Simulation summary

Formula & Symmetry & System & Functional & Remark & Result & experiment \\
\hline
TiN & I4/mmm & - & TPSS & - & calculated band-gap energy 0.00 eV & TiN (rock-salt (B1), Fm-3m): band gap 0 eV (a metal, no gap) \\
CuI & P3m1, trigonal & two-dimensional (2D) nanosheet, N = 3 layers & DFT-LDA & - & m$_e$* 0.25 mₑ & - \\
Sn$_2$NBr & Pmn2$_1$, orthorhombic & - & PBE+D3(BJ) & - & V/N 23.0 Å3/atom & - \\
(001)-oriented α-cristobalite GeO$_2$ surface & - & d$_{slab}$ = 9.0 Å & GGA-PBEsol & - & surface energy σ 1.54 J/m2 & - \\
(110)-oriented ordered Ge$_{0.5}$Si$_{0.5}$O$_2$ surface & C222$_1$, orthorhombic & d$_{slab}$ = 15.2 Å & PBE+D3 & - & electron affinity χ 4.23 eV & - \\
HfCoNiSi$_2$ & C2/m, monoclinic & neutral Co antisite on the Hf site (CoHf), 30 atoms/cell & GGA-PBEsol & - & average outward displacement of the defect's nearest neighbors -0.002 Å; largest displacement of a host atom 0.065 Å & - \\
(001)-oriented pyrite PtP$_2$ surface & - & d$_{slab}$ = 8.5 Å & GGA-PBEsol & - & mean nearest-neighbour (NN) spacing 2.236 Å; distance between the top and bottom atomic planes of the slab 6.754 Å; shortest nearest-neighbor distance 2.184 Å & - \\
Li$_4$Zn$_4$AsP$_3$ & P-43m, cubic & - & GGA-PBEsol & - & birefringence (n$_e$ − n$_o$) 0.000 & - \\
AlBAs$_2$ & R3m, rhombohedral & - & r²SCAN & - & calculated direct band gap 0.737 eV & - \\
(110)-oriented Sc$_2$ZnPb surface & P4/mmm, tetragonal & d$_{slab}$ = 7.4 Å & DFT-LDA & doubtful: it includes the strain energy of another functional's geometry & surface energy σ 1.18 J/m2 & - \\
(110)-oriented chalcopyrite CuInSe$_2$ surface & - & d$_{slab}$ = 6.2 Å & CHGNet 0.3.0 (machine-learned potential) & - & surface energy σ 0.18 J/m2 & - \\
CoCuSi$_4$ & R-3m, rhombohedral & - & PW91 & - & N(E) within ~0.4 eV of E$_F$ 0.289 states/eV per atom & - \\
HfMoCo2Si2 & Pmn21 & - & DFT-LDA & - & V/N 12.8 Å3/atom & - \\
Si7Ge & P-43m & - & GFN1-xTB (tight binding) & - & G$_{Hill}$ 44.88 GPa; Hill-averaged Young's modulus 113.9 GPa; ΔH$_{mix}$ from the Fd-3m end members Si and Ge -53.80 meV/atom; Poisson's ratio (Voigt–Reuss–Hill average) 0.269; Vickers hardness predicted by an empirical model 6.777 GPa; polycrystalline longitudinal sound velocity 7.522 km/s & - \\
(110)-oriented NiAg$_2$Al$_5$ surface & Pmm2, orthorhombic & d$_{slab}$ = 4.7 Å & GGA-PBEsol & - & work function 4.47 eV & - \\
Cu3Ir & Pm-3m & - & r²SCAN & doubtful: it includes the strain energy of another functional's geometry & formation energy per atom 0.12 eV per atom & - \\
Sc2Ga3AlN6 & P3m1 & - & PET-MAD-S 1.6 (machine-learned potential) & - & incompressibility 238 GPa & - \\
gamma-CuBr & F-43m & - & GGA-PBEsol & - & polycrystalline longitudinal sound velocity 3.603 km/s; v$_t$ (polycrystal) 1.501 km/s; elastic Debye temperature θ$_D$ 180.9 K & longitudinal speed of sound 3.33 km/s (single crystal, low temperature, resonant Brillouin scattering), Debye temperature 163 K (from elastic constants, from the elastic constants measured by Hanson et al.) \\
(11-20)-oriented TaNbCN surface & R3m, rhombohedral & d$_{slab}$ = 4.7 Å & GGA-PBE & - & work function 4.14 eV & - \\
Pb & - & (001) film, about 7 Å thick & GGA-PBEsol & - & lattice constant a 3.488 Å; mean nearest-neighbour (NN) spacing 3.454 Å; thickness between the outermost atoms 4.836 Å & - \\
ordered ZnS$_{0.6}$Se$_{0.4}$ & R3m, rhombohedral & - & GGA-PBE & doubtful: it includes the strain energy of another functional's geometry & formation energy per atom -0.79 eV per atom & - \\
ilmenite NaNbO$_3$ & - & neutral Nb antisite on the Na site (NbNa), 40 atoms/cell & GGA-PBEsol & doubtful & largest local spin magnetic moment μ$_{spin}$ 0.677 μB & - \\
(110)-oriented Ti$_4$AgCu surface & P4/mmm, tetragonal & d$_{slab}$ = 8.2 Å & optB88-vdW & doubtful: it includes the strain energy of another functional's geometry & surface energy σ 2.06 J/m2 & - \\
ZrPt$_3$Si$_4$ & Pm, monoclinic & neutral Zr vacancy defect (VZr), 32-site supercell, all Δμ = 0 relative to the elemental phases & PET-MAD-S 1.6 (machine-learned potential) & - & defect formation enthalpy ΔH$_f$ 2.06 eV & - \\